Task: estimate the r²SCAN result for Li2SiO3 (space group C2221).
Answer: crystal density 2.57 g cm⁻³, decomposition energy (negative if stable) 34 meV/atom and atomization energy per atom 5.42 eV atom⁻¹
In the lab, Li2SiO3 (Cmc21) shows a density of 2.52 g/cm³.

Q: What does GGA-PBE give for SnCo4Mn2Sb (space group No. 141)?
A: The net magnetization is 1.38 μB/atom.
In experiments on Co2MnSn0.5Sb0.5 (alloy, Fm-3m), the saturation moment per atom is 1.315 μB (5 K, SQUID).

Task: estimate the r²SCAN+U+rVV10 result for MnZnGe2O6 (space group No. 15).
Answer: volume per atom 11.4 Å³ per atom

Task: estimate the r²SCAN+U fit to orders, Monte Carlo result for NiSO4 (space group No. 63).
Answer: Néel point from a spin-model fit to magnetic orders 26 K
In experiments on it, the Néel temperature is 37 K (CrVO4 type).

Task: estimate the r²SCAN result for CsBrCl2 (space group No. 205).
Answer: net magnetization 0.00 μB/atom

Q: What does r²SCAN give for TiNbAl6 (space group Cmmm)?
A: The volume per atom is 15.7 Å³ per atom.

Task: estimate the r²SCAN result for ScNiSi (space group Imm2).
Answer: heat of formation -0.89 eV atom⁻¹

Q: What does r²SCAN give for LaMgIrIn3 (space group Cmcm)?
A: The net magnetization is 0.00 μB/atom.